{"formula": "Li3FeN2", "sg": "Pmma", "xc": "r2SCAN meta-GGA", "net magnetization [μ_B/atom]": 0.0}
{"formula": "L12 Fe3Ga", "sg": "Pm-3m", "xc": "r2SCAN meta-GGA", "volume [Å³/atom]": 12, "observed": "volume = 12.45 Å³/atom (diffraction)"}
{"formula": "monoclinic Mn3Te2Cl4", "sg": "P21/c", "xc": "a study of an altermagnet's splitting in HSE06 (with r2SCAN+rVV10's k-mesh correction)", "remark": "from a coarse k-mesh", "mean altermagnetic spin-splitting energy calculated with the HSE06 hybrid functional [eV]": 0.041}
{"formula": "cubic ZnAl2Se4(111) surface", "sg": "Fd-3m", "xc": "r2SCAN meta-GGA", "ionization potential [eV]": 5.5}
{"formula": "Fr2SbH", "sg": "I4mm", "xc": "r2SCAN+rVV10", "energy above the convex hull of competing phases [meV/atom]": -3}
{"formula": "Ru2CuSn", "sg": "P3", "xc": "r2SCAN meta-GGA", "enthalpy of formation [eV/atom]": 0.0}
{"formula": "SrCrO2", "sg": "Cmcm", "xc": "HSE06 hybrid DFT", "computed minimum direct energy gap [eV]": 3.03}
{"formula": "monoclinic Y2MoO6", "case": "no spin", "xc": "r2SCAN meta-GGA", "enthalpy of formation [eV/atom]": -3.2}
{"formula": "rhombohedral Zr3NbSe8(0001) surface", "sg": "R-3m", "xc": "r2SCAN+rVV10", "workfunction [eV]": 5.3}
{"formula": "monoclinic Sn3MoO6", "sg": "P21/c", "xc": "r2SCAN+rVV10", "enthalpy of formation [eV/atom]": -1.8}
{"formula": "BaRh2SiS6", "sg": "C2", "xc": "r2SCAN meta-GGA", "enthalpy of formation [eV/atom]": -1.0}
{"formula": "orthorhombic YAlO3", "sg": "Pnma", "xc": "diffusion Monte Carlo on cohesion (with LDA's fixed nodes)", "DMC atomization energy per atom [eV/atom]": 6.97}
{"formula": "triclinic YPd4Au7", "sg": "P-1", "xc": "r2SCAN meta-GGA", "volumetric mass density [g cm⁻³]": 15.19, "energy above the convex hull of competing phases [meV/atom]": 33, "E_coh [eV/atom]": 4.04, "D(EF) [per eV per atom]": 0.32}
{"formula": "monoclinic AuRhGe2S6", "sg": "Pc", "xc": "r2SCAN+rVV10", "enthalpy of formation [eV/atom]": -0.4}
{"formula": "monoclinic Ge3Se4", "sg": "Pm", "xc": "r2SCAN+rVV10", "volume [Å³/atom]": 25}
{"formula": "Cs3SI", "sg": "Pnma", "xc": "diffusion Monte Carlo on cohesion (with LDA's fixed nodes)", "DMC atomization energy per atom [eV/atom]": 2.76}
{"formula": "perovskite BaZrS3", "sg": "Pnma", "xc": "r2SCAN+rVV10", "enthalpy of formation [eV/atom]": -2.2}
{"formula": "Sr2Mg3S5", "sg": "P3", "xc": "r2SCAN meta-GGA", "computed VBM–CBM gap [eV]": 0.3}
{"formula": "monoclinic Zn3PtO5", "sg": "C2/m", "xc": "r2SCAN meta-GGA", "computed VBM–CBM gap [eV]": 0.8}
{"formula": "orthorhombic Cs2ZnSn", "sg": "Cmcm", "xc": "r2SCAN meta-GGA", "enthalpy of formation [eV/atom]": -0.3}
{"formula": "rock-salt VC", "sg": "Fm-3m", "xc": "r2SCAN meta-GGA", "volumetric mass density [g cm⁻³]": 5.87, "E_coh [eV/atom]": 6.68, "D(EF) [per eV per atom]": 0.537, "observed": "density = 5.77 g/cm³ (specific gravity), cohesive energy = 7.315 eV per atom (NaCl type)"}
{"formula": "Sr3Tc4O12", "sg": "R-3m", "xc": "r2SCAN meta-GGA", "enthalpy of formation [eV/atom]": -2.2}
{"formula": "Si2Te3", "sg": "C2/c", "case": "scheme: MBD, parts: chains", "xc": "HSE06+TS", "interchain binding energy (HSE06+TS) [meV/Å]": 168}
{"formula": "VAu2N", "sg": "I4/mmm", "xc": "r2SCAN meta-GGA", "volume [Å³/atom]": 15}